AM05 predicts that NbRu2Ni (P4/mmm) (remark: without LO-TO splitting) has a highest phonon wavenumber at q = 0 (without LO–TO splitting) of 235 1/cm.
HSE gives M'-YTaO4 (P2/c) (+4.5% shear strain between [010] and [100]) (remark: without LO-TO splitting) a highest phonon wavenumber at q = 0 (without LO–TO splitting) of 830 1/cm. In experiments on unstrained YTaO4 (M' (modified monoclinic), P2/c), the highest zone-centre phonon is 818 cm⁻¹ (powder, Raman-active modes only, Raman spectroscopy).
r²SCAN predicts that K2H2S (C2/c) (remark: without LO-TO splitting) has a highest phonon wavenumber at q = 0 (without LO–TO splitting) of 4229 1/cm.
PET-OMat-S (machine-learned potential) gives Cu5SnSb (P4/mmm) (remark: without LO-TO splitting) a highest phonon wavenumber at q = 0 (without LO–TO splitting) of 190 1/cm.
MACE-MPA-0 (machine-learned potential) predicts that Pb2Sn2SeTe3 (R3m) (under biaxial strain of +0.5% in the (0001) plane) (remark: without LO-TO splitting) has a highest phonon wavenumber at q = 0 (without LO–TO splitting) of 149 1/cm.
GGA-PBEsol gives Ga2Se2Te (I4_1md) (uniaxially strained by -2% along [001]) (remark: without LO-TO splitting) a highest phonon wavenumber at q = 0 (without LO–TO splitting) of 284 1/cm.
PET-OMAD-S+D3(BJ) (machine-learned potential) predicts that YZnSbS (R-3m) (remark: without LO-TO splitting) has a highest phonon wavenumber at q = 0 (without LO–TO splitting) of 304 1/cm.
HISS predicts that Cr3N (P-6m2) (remark: doubtful; without LO-TO splitting) has a highest phonon wavenumber at q = 0 (without LO–TO splitting) of 509 1/cm.
BEEF-vdW gives ZnTe (P6_422) (under biaxial strain of +1.2% in the (11-20) plane) (remark: without LO-TO splitting) a highest phonon wavenumber at q = 0 (without LO–TO splitting) of 168 1/cm. As measured, unstrained ZnTe (F-43m) has a highest zone-centre phonon of 176.8 cm⁻¹ (inelastic neutron scattering at room temperature).
DFT-LDA gives GeTe2 (Pbcn) (+6.75% shear strain between [100] and [001]) (remark: without LO-TO splitting) a highest phonon wavenumber at q = 0 (without LO–TO splitting) of 155 1/cm.
HSE gives Ir3Cu (Pmmm) (remark: without LO-TO splitting) a highest phonon wavenumber at q = 0 (without LO–TO splitting) of 233 1/cm.
r²SCAN gives Pb4SSe2Te (Cmmm) (remark: without LO-TO splitting) a highest phonon wavenumber at q = 0 (without LO–TO splitting) of 166 1/cm.
HSE06+D3 gives H3S2 (P1) (at 1.5 GPa) (remark: without LO-TO splitting) a highest phonon wavenumber at q = 0 (without LO–TO splitting) of 2721 1/cm.
GGA-PBEsol gives CaPdGaGe (R3m) (remark: without LO-TO splitting) a highest phonon wavenumber at q = 0 (without LO–TO splitting) of 223 1/cm.
r²SCAN predicts that tetrataenite (NiFe) (shear strain of +2.4% between the [001] and [100] directions) (remark: without LO-TO splitting) has a highest phonon wavenumber at q = 0 (without LO–TO splitting) of 309 1/cm.
GGA-PBEsol predicts that K2HgTe (Fm-3m) (remark: without LO-TO splitting) has a highest phonon wavenumber at q = 0 (without LO–TO splitting) of 118 1/cm.
r²SCAN predicts that Sc9Hf2Zr (Immm) (uniaxially strained by -2.25% along [010]) (remark: without LO-TO splitting) has a highest phonon wavenumber at q = 0 (without LO–TO splitting) of 212 1/cm.
GGA-PBEsol gives MgHfPtZn (F-43m) (at 5 GPa) (remark: without LO-TO splitting) a highest phonon wavenumber at q = 0 (without LO–TO splitting) of 290 1/cm.
HSE predicts that NbIrCo (P6_3/mmc) (+3.6% uniaxial deformation along [11-20], cell otherwise fixed) (remark: without LO-TO splitting) has a highest phonon wavenumber at q = 0 (without LO–TO splitting) of 232 1/cm.
GGA-PBEsol predicts that MgLa2YN (P4/mmm) (at the lattice parameters of MgLa2InN) (remark: without LO-TO splitting) has a highest phonon wavenumber at q = 0 (without LO–TO splitting) of 366 1/cm.
GGA-PBEsol predicts that Mg5S3SeTe (Imm2) (remark: without LO-TO splitting) has a highest phonon wavenumber at q = 0 (without LO–TO splitting) of 371 1/cm.
LDA+U gives SrCoO6Br (P312) (on the lattice of SrCoO6I) (remark: without LO-TO splitting) a highest phonon wavenumber at q = 0 (without LO–TO splitting) of 682 1/cm.
GGA-PBEsol predicts that Sr3Zn3BiAs2H3 (R3) (at 5 GPa) (remark: without LO-TO splitting) has a highest phonon wavenumber at q = 0 (without LO–TO splitting) of 1274 1/cm.
r²SCAN predicts that Al4NAs3 (Amm2) (under biaxial strain of +1% in the (010) plane) (remark: without LO-TO splitting) has a highest phonon wavenumber at q = 0 (without LO–TO splitting) of 555 1/cm.